DFT results

DFT (r2SCAN) run on Al2BGa2P5 [R3m], +1.5% biaxial strain in the (10-10) plane (remark: without LO-TO splitting) finished: highest phonon wavenumber at q = 0 (without LO–TO splitting) = 692 1/cm
LC-ωPBE run on rubidium potassium rhenium oxide RbK2ReO4 [I-4], +1.6% biaxial strain in the (001) plane (remark: without LO-TO splitting) finished: highest phonon wavenumber at q = 0 (without LO–TO splitting) = 904 1/cm
DFT (r2SCAN) run on Ta-Nb-Mo compound TaNbMo6 [P4/mmm], +1% biaxial strain in the (100) plane (remark: without LO-TO splitting) finished: highest phonon wavenumber at q = 0 (without LO–TO splitting) = 257 1/cm
DFT-PBEsol run on TiZn6Rh [Fm-3m] (remark: without LO-TO splitting) finished: highest phonon wavenumber at q = 0 (without LO–TO splitting) = 288 1/cm
DFT-PBEsol run on magnesium mercury zinc telluride MgHg2ZnTe4 [P-4m2], on the lattice of CdHg2ZnTe4 (remark: without LO-TO splitting) finished: highest phonon wavenumber at q = 0 (without LO–TO splitting) = 267 1/cm
DFT (r2SCAN) run on cobalt silicide CoSi2 [I4/mcm], at 3 GPa (remark: without LO-TO splitting) finished: highest phonon wavenumber at q = 0 (without LO–TO splitting) = 451 1/cm
DFT-PBEsol run on Mg2CdZnS4 [P-42m] (remark: without LO-TO splitting) finished: highest phonon wavenumber at q = 0 (without LO–TO splitting) = 348 1/cm
DFT (r2SCAN) run on lead sulfide PbS2 [Pnnm] (remark: without LO-TO splitting) finished: highest phonon wavenumber at q = 0 (without LO–TO splitting) = 492 1/cm
DFT-PBEsol run on titanium iridium bismuth antimonide Ti2Ir2BiSb [P-4m2] (remark: without LO-TO splitting) finished: highest phonon wavenumber at q = 0 (without LO–TO splitting) = 267 1/cm
SevenNet-0+D3(BJ) (machine-learned potential) run on strontium calcium iodide SrCaI4 [P2/m], -1% biaxial strain in the (100) plane (remark: without LO-TO splitting) finished: highest phonon wavenumber at q = 0 (without LO–TO splitting) = 164 1/cm
MACE-MPA-0 (machine-learned potential) run on V-Nb compound V6Nb [R-3] (remark: without LO-TO splitting) finished: highest phonon wavenumber at q = 0 (without LO–TO splitting) = 216 1/cm
hybrid DFT (HSE06) run on scandium niobium selenide Sc4Nb3Se [Cmmm] (remark: without LO-TO splitting) finished: highest phonon wavenumber at q = 0 (without LO–TO splitting) = 299 1/cm
hybrid DFT (HSE06) run on SrInSn [P63mc], on the lattice of SrHgSn (remark: without LO-TO splitting) finished: highest phonon wavenumber at q = 0 (without LO–TO splitting) = 153 1/cm
vdW-DF3-opt1 run on HfScZn2 [Fm-3m] (remark: without LO-TO splitting) finished: highest phonon wavenumber at q = 0 (without LO–TO splitting) = 228 1/cm
hybrid DFT (HSE06) run on Cu2AlBS4 [I-4] (remark: without LO-TO splitting) finished: highest phonon wavenumber at q = 0 (without LO–TO splitting) = 639 1/cm
DFT-PBEsol run on potassium thallium tantalum oxide KTl2TaO4 [Cm], -0.5% biaxial strain in the (001) plane (remark: without LO-TO splitting) finished: highest phonon wavenumber at q = 0 (without LO–TO splitting) = 835 1/cm
optB88-vdW run on zirconium tin oxide ZrSnO4 [Cmmm], at 8 GPa (remark: without LO-TO splitting) finished: highest phonon wavenumber at q = 0 (without LO–TO splitting) = 786 1/cm
DFT-PBEsol run on potassium magnesium copper sulfide KMgCuS2 [P2/c], at 3 GPa (remark: without LO-TO splitting) finished: highest phonon wavenumber at q = 0 (without LO–TO splitting) = 431 1/cm
r2SCAN+D4 run on BaSiO3 [R-3m], -3% uniaxial strain along [1-100] (remark: without LO-TO splitting) finished: highest phonon wavenumber at q = 0 (without LO–TO splitting) = 818 1/cm
DFT (r2SCAN) run on rutile-type ZrO2 [P42/mnm], +3% biaxial strain in the (001) plane (remark: without LO-TO splitting) finished: highest phonon wavenumber at q = 0 (without LO–TO splitting) = 728 1/cm [measured: unstrained ZrO2 (monoclinic, P21/c): highest zone-centre phonon 753 cm⁻¹ (powder, Raman spectroscopy)]
DFT (LDA) run on thallium fluoride TlF [P4/nmm], at 1 GPa (remark: without LO-TO splitting) finished: highest phonon wavenumber at q = 0 (without LO–TO splitting) = 242 1/cm
PET-OMat-S (machine-learned potential) run on mercury cadmium selenide Hg3CdSe4 [R3m] (remark: without LO-TO splitting) finished: highest phonon wavenumber at q = 0 (without LO–TO splitting) = 170 1/cm
DFT (r2SCAN) run on LiTiRhPb [F-43m], at 5 GPa (remark: without LO-TO splitting) finished: highest phonon wavenumber at q = 0 (without LO–TO splitting) = 399 1/cm
r2SCAN+D3(BJ) run on TiMoS3Se [P3m1] (remark: without LO-TO splitting) finished: highest phonon wavenumber at q = 0 (without LO–TO splitting) = 428 1/cm
MACE-MPA-0 (machine-learned potential) run on ZnGeSe3 [R-3] (remark: without LO-TO splitting) finished: highest phonon wavenumber at q = 0 (without LO–TO splitting) = 220 1/cm
PET-MAD-S 1.6 (machine-learned potential) run on Cd3Hg3Se5Te [P3m1] (remark: without LO-TO splitting) finished: highest phonon wavenumber at q = 0 (without LO–TO splitting) = 185 1/cm
DFT-PBEsol run on barium titanium selenide Ba3Ti2Se6 [I4/mmm] (remark: without LO-TO splitting) finished: highest phonon wavenumber at q = 0 (without LO–TO splitting) = 288 1/cm
DFT-PBEsol run on YCr2SiP [I4mm] (remark: not the ground state; without LO-TO splitting) finished: highest phonon wavenumber at q = 0 (without LO–TO splitting) = 404 1/cm
DFT-PBEsol run on titanium vanadium carbide TiVC [Pmn21] (remark: without LO-TO splitting) finished: highest phonon wavenumber at q = 0 (without LO–TO splitting) = 741 1/cm
DFT (r2SCAN) run on beta-O3Te, -2% biaxial strain in the (0001) plane (remark: without LO-TO splitting) finished: highest phonon wavenumber at q = 0 (without LO–TO splitting) = 864 1/cm
hybrid DFT (HSE06) run on PtNi3O6 [R3], +1% biaxial strain in the (0001) plane (remark: without LO-TO splitting) finished: highest phonon wavenumber at q = 0 (without LO–TO splitting) = 680 1/cm
hybrid DFT (HSE06) run on Ti2Sn [P63/mmc] (remark: without LO-TO splitting) finished: highest phonon wavenumber at q = 0 (without LO–TO splitting) = 294 1/cm